DFT results

compound, symmetry, system, method, result, experiment
Pb5SSe4, C2/m, +1% biaxial strain in the (001) plane, HSE06 hybrid DFT, lattice constant a 14.52 Å; lattice constant b 4.376 Å; lattice constant c 10.55 Å; density 7.880 g/cm³; mean distance to the nearest neighbour 3.049 Å; shortest distance from S to its first shell of neighbours 3.015 Å, -
ordered GaP₀.₅As₀.₃₇₅Sb₀.₁₂₅, P3m1, uniaxially strained by +1% along [112̄0], r2SCAN meta-GGA, lattice constant a 3.957 Å; lattice constant c 26.11 Å; density 4.791 g/cm³; mean distance to the nearest neighbour 2.403 Å; mean transverse strain -0.234 %, -
BSe, R3m, -, r²SCAN+rVV10, lattice constant a 3.239 Å; lattice constant c 21.54 Å; density 4.571 g/cm³; mean distance to the nearest neighbour 1.901 Å; shortest distance from B to another atom 1.709 Å, -
orthorhombic FeSi₂, -, P = 2 GPa, HSE06 hybrid DFT, lattice constant a 9.742 Å; lattice constant b 7.631 Å; lattice constant c 7.703 Å; density 5.197 g/cm³; mean distance to the nearest neighbour 2.289 Å; shortest distance from Fe to its first shell of neighbours 2.286 Å, "FeSi2 (Cmce): a = 9.863, b = 7.791, c = 7.833 Å (diffraction, on the paper's own axes); FeSi2 (Cmce) at ambient pressure: density 4.74 g/cm³"
Au₃Mg, I4/mmm, -, r2SCAN meta-GGA, lattice constant a 4.095 Å; lattice constant c 8.255 Å; density 14.76 g/cm³; mean distance to the nearest neighbour 2.896 Å; shortest distance from Mg to its first shell of neighbours 2.896 Å; longest distance from Mg to its first shell of neighbours 2.907 Å, -
Hf3ZrNi4Ga2Sb2, C2, +1.2% uniaxial strain along [001], HSE06 hybrid DFT, lattice constant a 8.459 Å; lattice constant b 11.86 Å; lattice constant c 6.026 Å; density 9.738 g/cm³; mean distance to the nearest neighbour 2.550 Å; shortest distance from Sb to its first shell of neighbours 2.567 Å, -
CoNiInSb, Pmn21, -, DFT (PBEsol), lattice constant a 3.930 Å; lattice constant b 6.012 Å; lattice constant c 5.314 Å; density 9.370 g/cm³; mean distance to the nearest neighbour 2.544 Å, -
KUCuS3, Cmcm, +1.5% uniaxial strain along [001], DFT (PBEsol), lattice constant a 3.876 Å; lattice constant b 13.81 Å; lattice constant c 10.26 Å; density 5.286 g/cm³; mean distance to the nearest neighbour 2.506 Å; shortest distance from Cu to its first shell of neighbours 2.284 Å, "KUCuS3 (Cmcm): a = 3.971, b = 13.894, c = 10.29 Å (293 K, diffraction, on the paper's own axes)"
CaPd₄In₂Sn, R3̄m, -, DFT (PBEsol), lattice constant a 4.684 Å; lattice constant c 22.76 Å; density 9.378 g/cm³; mean distance to the nearest neighbour 2.764 Å, -
cubic Ba₂BiTaO₆, -, P = 2.5 GPa, HSE06 hybrid DFT, lattice constant a 8.543 Å; density 8.102 g/cm³; mean distance to the nearest neighbour 2.218 Å; shortest distance from Ta to its first shell of neighbours 1.976 Å; longest distance from Ta to its first shell of neighbours 1.976 Å; change in volume -1.692 %, -
ordered Sn₀.₀₆₂₅Ge₀.₁₂₅Si₀.₈₁₂₅, P4̄2m, -, r2SCAN meta-GGA, lattice constant a 5.533 Å; lattice constant c 11.07 Å; density 3.082 g/cm³; mean distance to the nearest neighbour 2.379 Å, -
Ta₅Se₄, I4/m, -, DFT (PBEsol), lattice constant a 9.868 Å; lattice constant c 3.347 Å; density 12.44 g/cm³; mean distance to the nearest neighbour 2.614 Å, -
Ba₂CoPtN, P4/mmm, P = 6 GPa, DFT (PBEsol), lattice constant a 5.437 Å; lattice constant c 3.435 Å; density 8.876 g/cm³; mean distance to the nearest neighbour 2.417 Å; shortest distance from Co to its first shell of neighbours 1.717 Å; longest distance from Co to its first shell of neighbours 1.717 Å, -
TiV₂W, Immm, -, r2SCAN meta-GGA, lattice constant a 3.098 Å; lattice constant b 4.427 Å; lattice constant c 8.634 Å; density 9.357 g/cm³; mean distance to the nearest neighbour 2.604 Å; shortest distance from Ti to its first shell of neighbours 2.701 Å, -
K3NaNb4O12, Im-3m, -, r2SCAN meta-GGA, lattice constant a 7.968 Å; density 4.620 g/cm³; mean distance to the nearest neighbour 2.157 Å; shortest distance from Nb to its first shell of neighbours 1.992 Å; longest distance from Nb to its first shell of neighbours 1.992 Å, -
Hg₃PbS₂Se₂, Cmm2, -, r2SCAN meta-GGA, lattice constant a 8.570 Å; lattice constant b 9.747 Å; density 7.440 g/cm³; mean distance to the nearest neighbour 2.617 Å, -